KSbP2O8 (R-3): calculated and measured properties

### Lattice constant a
| source | value | notes |
|---|---|---|
| measured | 4.762 Å | - |
| GGA-PBE | 4.855 Å | calculated |
| r²SCAN | 4.783 Å | calculated |

### Lattice constant c
| source | value | notes |
|---|---|---|
| measured | 25.409 Å | - |
| GGA-PBE | 26.17 Å | calculated |
| r²SCAN | 25.45 Å | calculated |